According to DFT-LDA, trigonal PbZnSSe (space group #156) has a lowest optical phonon at the zone centre (negative if imaginary) of 15.40 cm⁻¹. According to PET-OMAD-S (machine-learned potential), hexagonal Ba<sub>5</sub>As<sub>3</sub>H (space group #193) has a volume of 31.3 Å³/atom. According to B3LYP, monoclinic NbVO<sub>5</sub> (space group #8) (at 16 GPa) has a calculated band gap of 3.18 eV. At the r²SCAN level, tetragonal GeSc<sub>2</sub>Se<sub>2</sub>Te<sub>2</sub> (space group #119) (-1% biaxial strain in the (001) plane) shows a calculated band gap of 0.54 eV. At the GGA-PBEsol level, rhombohedral ordered In<sub>0.8</sub>Ga<sub>0.2</sub>N (space group #160) shows a lattice constant a of 3.459 Å, a lattice constant c of 42.53 Å, a density of 6.773 g/cm³ and a mean distance to the nearest neighbour of 2.090 Å. According to r²SCAN, In2AlP2As (space group I-4m2) has an elastic constant C33 of 101.5 GPa, an elastic constant C44 of 47.03 GPa, a Poisson's ratio (Hill average) of 0.283, a Vickers hardness (empirical estimate) of 5.531 GPa, a longitudinal speed of sound in a polycrystal of 5.232 km/s and a transverse speed of sound in a polycrystal of 2.879 km/s. At the GGA-PBEsol level, Mn2AuAl (space group P4/mmm) (on the lattice of Mn2AuZn) shows a density of states within about 0.4 eV of the Fermi level of 0.573 states/eV per atom and a largest spin moment on one atom of 3.265 μB. At the PBE+D3(BJ) level, orthorhombic mercuric oxide shows a volume of 16.9 Å³/atom. Measurements on HgO (Pnma) find a volume of 16.07 Å³/atom (diffraction). According to GGA-PBE, C54 titanium disilicide (-0.8% biaxial strain in the (010) plane) has a lattice constant a of 4.768 Å, a lattice constant b of 8.278 Å, a lattice constant c of 8.488 Å, a density of 4.125 g/cm³, a mean distance to the nearest neighbour of 2.523 Å and a shortest distance from Ti to its first shell of neighbours of 2.538 Å. When TiSi2 (Fddd) is measured, a = 4.8, b = 8.27, c = 8.55 Å (quoted from Rosenkranz and Frommeyer, on the paper's own axes). When unstrained TiSi2 (orthorhombic, Fddd) is measured, the density is 4 g/cm³. At the GGA-PBEsol level, rhombohedral CsBiF<sub>4</sub> (space group #166) shows a formation energy of -2.55 eV/atom. According to GGA-PBE, monoclinic CdSn<sub>3</sub>O<sub>4</sub> (space group #8) (remark: doubtful) has a hole mass (harmonic mean over directions) of 0.794 m_e. At the PBE+rVV10L level, trigonal In<sub>3</sub>GaSe<sub>3</sub>S (space group #156) (-2.4% biaxial strain in the (0001) plane) shows a hole mass (harmonic mean over directions) of 0.233 m_e. According to GGA-PBE, rhombohedral InGaO<sub>3</sub> (space group #148) (-3% uniaxial strain along [11-20]) has an energy relative to the unstrained cell of 6.625 meV/atom and a uniaxial stress, positive in tension of -5.812 GPa. According to GGA-PBE, orthorhombic In<sub>2</sub>AlP<sub>2</sub>Sb (space group #44) (+0.75% biaxial strain in the (100) plane) (remark: doubtful: the gap is so narrow that the bands may be crossed or inverted) has a calculated band gap of 0.04 eV. According to PBE+D3(BJ), hexagonal TaMoS<sub>4</sub> (space group #187) has a lattice constant a of 3.228 Å, a lattice constant c of 11.99 Å, a density of 6.214 g/cm³ and a mean distance to the nearest neighbour of 2.434 Å. At the HSE06@PBE level, tetragonal MgSnO<sub>3</sub> (magnesium metastannate) (space group #99) shows a calculated smallest direct gap of 2.848 eV.